Simulation summary

When InRb2CsAs2 (Ibam, orthorhombic) is calculated with r2SCAN+rVV10, the field gradient Vzz (Cs) is -16.3 ×10²¹ V/m², the field gradient's asymmetry (Cs) is 0.22, the quadrupole coupling size (Cs) is 1.36 MHz, the highest NQR line (Cs) is 0.289 MHz, the field gradient Vzz (Rb) is -6.78 ×10²¹ V/m² and the field gradient's asymmetry (Rb) is 0.57. We ran r2SCAN on ErV6Sn6 (P6/mmm) and found that its elastic constant (C11) is 254 GPa, its elastic constant (C12) is 75.4 GPa, its elastic constant (C13) is 59.9 GPa, its elastic constant (C33) is 268 GPa and its elastic constant (C44) is 79.7 GPa. When SnIn2MnI6 (R3, rhombohedral) is calculated with r2SCAN+U+rVV10, the energy above hull is 72 meV/atom, the density is 4.85 g/cm³ and the formation energy with spin-orbit coupling is -0.529 eV/atom. When C4H14F4N2O2V (P-1) is calculated with r2SCAN+rVV10, the gap slope with pressure is -40.6 meV/GPa, the theoretical gap slope with log volume is 1.15 eV and the hydrostatic bulk modulus is 28.4 GPa. When cubic Cr3B7O13I boracite is calculated with r2SCAN+U, the volume is 9.4 Å³ per atom. Experimentally, it has a volume of 9.49 Å³/atom (diffraction). We ran r2SCAN on HfBa2F8 (Pnma, orthorhombic) and found that its mean electron mass is 9.40 electron masses. We ran r2SCAN+rVV10 on RbLiN2H4 (Pnma, orthorhombic) and found that its bulk over shear modulus is 1.78, its longitudinal sound speed is 4.15 km/s, its transverse sound speed is 2.35 km/s, its mean sound speed is 2.62 km/s, its Debye temperature is 359 K and its minimum lattice thermal conductivity is 1.0 W/(m K). We ran r2SCAN+U on Nb2Cr3Mn3O16 (P1, triclinic) and found that its effective density of valence states at 300 K is 2e+20 per cm³, its distance to the next valence band of its spin is 0.04 eV and its distance to the valence top of the other spin is 1.33 eV.